Simulation summary

* monoclinic ScVO4 (scandium vanadium oxide) [P2/c]: r²SCAN (remark: without LO-TO splitting) maximum zone-center phonon frequency (no LO-TO splitting) 864 1/cm; vs observed: ScVO4 (I41/a): highest zone-centre phonon = 826.1 cm⁻¹ (powder, Raman)
* Ag2Al [Cmcm]: HSE06 mean atomic volume 16.7 Å³/atom
* tetragonal NbZrGe2As2 [P4mm]: r²SCAN mean atomic volume 17.9 Å³/atom
* trigonal Mg2Hg2Se3Te [P3m1]: evGW@r²SCAN calculated E_gap 0.85 eV
* orthorhombic HfSn3Zr4N2 (hafnium tin zirconium nitride) [Fmmm]: HSE03 calculated E_gap 0.00 eV
* ramsdellite TiO2, biaxially strained by -1.2% in the (100) plane: DD-RSH-CAM calculated Eg^dir 5.402 eV; vs observed: unstrained TiO2 (anatase, I41/amd): smallest direct gap = 3.5 eV
* hexagonal Ta-Mo-Ru-Rh compound TaMoRu3Rh3 [P-6m2]: r²SCAN mean atomic volume 14.2 Å³/atom
* hexagonal FeNiP (iron nickel phosphide) [P-62m], strained +3.6% in shear between [11-20] and [0001]: PBEsol softest optical mode frequency at q = 0 (negative if unstable) 116.8 1/cm
* V2Mn3Al [Cmmm], +1.6% uniaxial strain along [100]: PBEsol (remark: doubtful) magnetic moment per atom 0.30 μB/atom
* monoclinic HfTiGeSi3 [C2]: GAM mean atomic volume 14.2 Å³/atom
* Ag2AlBS4 [I-4], -0.75% biaxial strain in the (001) plane: LAK calculated E_gap 2.99 eV
* Bi2WO6 [Aea2], at 8 GPa: r²SCAN (remark: without LO-TO splitting) maximum zone-center phonon frequency (no LO-TO splitting) 1045 1/cm; vs observed: Bi2WO6 (orthorhombic Aurivillius, Pca21) at ambient pressure: highest zone-centre phonon = 816 cm⁻¹ (powder, 300 K, Raman)
* orthorhombic TaGe (tantalum germanide) [Cmcm]: r²SCAN mean atomic volume 16.7 Å³/atom
* monoclinic Li2ThGeSeS3 [Pm]: r²SCAN hole conductivity effective mass (directional harmonic mean) 0.450 m_e, maximum zone-centre phonon frequency ω_max of the modelled cell 317.2 1/cm
* trigonal Ca2CdTe3 (calcium cadmium telluride) [P-3m1]: LDA calculated E_gap 1.02 eV
* AuInSn [F-43m]: LDA DOS near EF (about ±0.2 eV) 0.331 states/eV per atom, Fermi velocity averaged over the Fermi surface 10.85 10⁵ m/s, G_VRH 17.63 GPa, polycrystalline Young's modulus (Hill) 49.43 GPa, elastic constant C11 108.9 GPa, elastic constant C12 71.24 GPa
* cubic Co-Zn-Sn compound Co2ZnSn [Fm-3m], biaxially strained by +1.6% in the (110) plane: PET-OMat-S (machine-learned potential) mean atomic volume 13.8 Å³/atom
* cubic Ir-Rh-Zn-Al compound IrRhZnAl [F-43m]: SevenNet-l3i5 (machine-learned potential) mean atomic volume 13.8 Å³/atom
* orthorhombic TaPdGeSi [Pmn2_1]: r²SCAN mean atomic volume 16.0 Å³/atom
* trigonal In2Bi2Te5 (indium bismuth telluride) [P-3m1]: vdW-DF-C09 formation enthalpy -0.26 eV atom⁻¹
* monoclinic BaSr3Mg2As4 (barium strontium magnesium arsenide) [Cm]: HSE06 calculated E_gap 1.68 eV
* ZnCd5Se6 [C2]: LDA (remark: doubtful: it includes the strain energy of another functional's geometry) formation enthalpy -0.45 eV atom⁻¹
* MgCaO2 [R-3m], -2.4% biaxial strain in the (0001) plane: LDA mean atomic volume 10.6 Å³/atom
* hexagonal WB4 (tungsten boride) [P6_3/mmc]: SCAN mean atomic volume 8.2 Å³/atom